Calculated properties

compound; symmetry; system; experiment; method; remark; result
ZrSnO4; Cmmm; temperature: 300, carriers: electrons, doping: 19; -; r²SCAN's bands with HSE06's correction to the gap (with spin-orbit coupling); -; computed band gap with SOC 3.97 eV
MgTi4Co5; P4/mmm; (105) slab; -; r²SCAN; -; surface energy 2.21 J m⁻²
Ga2TeS2; I4_1md; (211) slab; -; r²SCAN; may be polar; surface energy 0.58 J m⁻²
Zn5SeS4; I-4; -; -; HSE06+D3; -; computed band gap 3.25 eV
BaGd2NiO5; Immm; -; -; r²SCAN+U; -; net magnetic moment μ 0.00 μB per atom
MnAsO4·H2O; C2/c; -; volume = 9.94 Å³/atom (4 K, diffraction); r²SCAN+U; -; volume 10.7 Å^3/atom
cadmium orthosilicate; Pnma; -; -; HSE; -; computed band gap 3.35 eV
Nd4Pd3Ga; Pmm2; -; -; r²SCAN; -; "G-modulus 21 GPa; Young's modulus of elasticity 57 GPa"
TmNi6Ge6; Immm; -; -; r²SCAN; -; volume 13.5 Å^3/atom
Na6Hf2O7; P-1; -; -; r²SCAN; -; electronic part of the relative permittivity at the r²SCAN level 3.13
ordered Hf0.75Zr0.25O2; P2; -; -; r²SCAN; -; "mass density 8.48 g/cm^3; decomposition energy ΔEd (compound minus competing phases) 31 meV atom⁻¹; cohesive energy 7.71 eV atom⁻¹"
K2Zn3S4; P2/c; -; -; r²SCAN with the gap of HSE06, with independent particles; -; "film extinction coefficient at 248 nm 0.31; index of refraction of the film at 248 nm 2.84"
Mg2Si2SbP3; C2; -; -; r²SCAN; -; ΔHf -0.39 eV atom⁻¹
Ca3SnSe4; R-3m; temperature: 300; -; Boltzmann equation in r²SCAN; -; "average lattice thermal conductivity at room temperature from the Boltzmann transport equation with r2SCAN 1.59 W m-1 K-1; lattice thermal conductivity along the least conductive direction at room temperature (BTE, r2SCAN) 1.35 W m-1 K-1; κph anisotropy ratio (max/min, 300 K, r2SCAN-BTE) 1.27; mean phonon Γ/ω at room temperature (r2SCAN BTE) 4.75 %; relative coherence contribution to the lattice thermal conductivity at room temperature (BTE, r2SCAN) 18.52 %"
Na2Ga2GeS6; Fdd2; (111) slab; -; r²SCAN; -; surface energy 0.42 J m⁻²
Nd3Cu4Sn4; Immm; -; -; r²SCAN, for the best-conducting or the mean polarisation; above a zero of ε1 at 0.79 eV that is too damped to count; lowest plasmon resonance energy (max-conductivity or avg. polarization) 13.82 eV
pyrochlore Y2Mn2O7; -; -; -; r²SCAN; without scattering by spins; "κ_lat along the a axis at room temperature from the phonon Boltzmann equation in r2SCAN 5.42 W m-1 K-1; phonon thermal conductivity along b at room temperature from r²SCAN Boltzmann transport calculations 5.42 W m-1 K-1; c-axis lattice thermal conductivity at room temperature from the Boltzmann transport equation with r2SCAN 5.42 W m-1 K-1; isotope-pure κph at room temperature, averaged over directions (BTE, r2SCAN) 5.43 W m-1 K-1; max. principal κL (300 K, BTE, r2SCAN) 5.42 W m-1 K-1"
Th2Se5; Pbcn; -; -; Boltzmann equation in r²SCAN+rVV10; -; "relative coherence contribution to the lattice thermal conductivity at room temperature (BTE, r2SCAN) 17.39 %; κph anisotropy ratio (max/min, 300 K, r2SCAN-BTE) 1.27; lattice thermal conductivity along the least conductive direction at room temperature (BTE, r2SCAN) 1.35 W m-1 K-1; mean phonon Γ/ω at room temperature (r2SCAN BTE) 2.17 %; average lattice thermal conductivity at room temperature from the Boltzmann transport equation with r2SCAN 1.57 W m-1 K-1"
PS2; P2_1; -; -; r²SCAN+rVV10; -; "computed Kane parameter Ep for the transition across the lowest direct bandgap 0.38 eV; computed optical absorption edge minus bandgap 0.17 eV"
MgBeTe2; I-42d; (114) surface; -; r²SCAN; -; surface energy 0.53 J m⁻²
C49 titanium disilicide; -; (101) slab; -; r²SCAN; -; surface energy 1.72 J m⁻²
TmB2C2; P4/mbm; -; -; r²SCAN, Reuss's bound at 300 K; -; BR (300 K, r2SCAN) 161.8 GPa
ZrAsTe; Immm; -; -; Boltzmann equation in r²SCAN+rVV10; -; mode-averaged phonon linewidth normalized by frequency at room temperature in r2SCAN with van der Waals corrections 0.6 %
Sr2Ga; C2/m; -; -; r²SCAN; -; r2SCAN electron-phonon resistivity at room temperature in the lowest-resistivity direction, including any SOC correction 46.85 μΩ-cm